We ran r2SCAN+SOC on ordered In0.4Al0.6Sb (R-3m, No. 166) and found that its density of states within about 0.2 eV of the Fermi level is 0.546 states/eV per atom.

We ran GGA-PBEsol on NbSiC2 (P63mc, No. 186) and found that its lowest optical phonon at the zone centre (negative if imaginary) is 67.42 cm⁻¹, its resistivity from phonons at 300 K (in the basal plane) is 51.51 μΩ cm, its resistivity from phonons at 300 K (along c) is 31.81 μΩ cm, its electron-phonon coupling constant λ is 0.728 and its electrons' mean free path at 300 K is 3.218 nm.

As measured, VRh3 (Pm-3m) has a volume of 13.55 Å³/atom (diffraction). We ran SevenNet-0 (machine-learned potential) on VRh3 (R-3m, No. 166) and found that its volume is 14 Å³ per atom.

We ran DFT-LDA on CdSnF6 (Fm-3m, No. 225) (16 GPa) and found that its mean electronic relative permittivity is 2.107, its long-wavelength refractive index (mean over directions) is 1.452 and its birefringence (extraordinary less ordinary index) is 0.000.